Simulation summary

When Al2Tl2P2SbAs in Pmm2 (superlattice with 1/1 periodicity) is calculated with DFT-LDA (remark: doubtful: it includes the strain energy of another functional's geometry), the ΔHf is -0.06 eV per atom.

When LaCoGe3 in I4mm is calculated with r2SCAN meta-GGA, the volume per atom is 18.5 Å3/atom. Measurements on it find a volume of 18.67 Å³/atom (diffraction).